DFT results

Calculations on CaMgSi in Pnma with r2SCAN meta-GGA yield a volume of 22.8 Å^3/atom. Experimentally, it has a volume of 22.68 Å³/atom (100 K, diffraction). With DFT (PBE), we obtain for Ga2SbAs in P3m1 a volume of 27.2 Å^3/atom. With DFT (PBEsol), we obtain for Zn2SSe in R3m (-1.2% strain applied along the [0001] axis) a volume of 20.7 Å^3/atom. Calculations on Ga4SeTe5 in Cm (at 4 GPa) with HSE06 hybrid DFT yield a computed energy gap of 0.00 eV. Calculations on TiMoSe4 in P-6m2 (-1.5% strain applied along the [0001] axis) with PBE+D3(BJ) yield a mean lateral strain ε_lat of 0.121 %. With DFT (PBEsol), we obtain for ScGa2AlSe6 in R3 an average electron effective mass of 0.09 mₑ. Calculations on Sr2CaGa3Sn3H3 in R3 with DFT (PBEsol) (remark: doubtful) yield an average distance from each atom to its closest neighbor of 2.162 Å. Calculations on LuInO3 in R-3c with DFT (PBE) yield a computed energy gap of 1.44 eV. With MACE-MPA-0 (machine-learned potential), we obtain for PbSn in R-3m (-1.5% isotropic strain within the (10-10) plane) a lowest optical-branch frequency at the BZ center (negative for an imaginary mode) of 33.25 cm^-1. Calculations on Ga3P2As in P3m1 with DFT (PBEsol) yield a lattice parameter along the a axis of 3.898 Å, a lattice parameter c of 9.552 Å, a theoretical density of 4.572 g/cm3 and an average distance from each atom to its closest neighbor of 2.369 Å. With PET-OMat-S (machine-learned potential), we obtain for HfTaN2 in P-6m2 a volume of 11.4 Å^3/atom. Calculations on a sheet of TaWTe4 (-1% biaxial strain in its plane) with LDA+SOC yield a D(E) averaged from about 0.2 eV below to about 0.2 eV above EF of 0.628 states/eV per atom. With DFT-LDA, we obtain for AgCuGa2Se4 in I-4 (at 1.5 GPa) (remark: doubtful: the gap is so narrow that the bands may be crossed or inverted) a computed energy gap of 0.03 eV. With PET-OMat-S (machine-learned potential), we obtain for hexagonal close-packed Ti a volume of 17.3 Å^3/atom. When Ti (P63/mmc) is measured, the volume is 17.66 Å³/atom (diffraction). With PET-OMat-S (machine-learned potential), we obtain for zinc-blende CdS in F-43m an arithmetic mean of the Voigt and Reuss shear moduli of 18.35 GPa, a Hill-averaged Young's modulus of 49.40 GPa, an elastic stiffness constant C11 of 67.60 GPa, an elastic stiffness constant C12 of 46.46 GPa, an elastic stiffness constant C44 of 26.53 GPa and a VRH Poisson's ratio of 0.346. Measurements on CdS (P63mc) find a Poisson's ratio of 0.364 (isotropic average of measured elastic constants). Measurements on CdS (hexagonal, P63mc) find a shear modulus of 15 GPa (293 K, polycrystal average from single-crystal data) and a Young's modulus of 42 GPa (polycrystal, 293 K). Calculations on orthorhombic perovskite BaZrS3 (+3% isotropic strain within the (010) plane) with DFT (PBE) yield an average electron effective mass of 0.31 mₑ.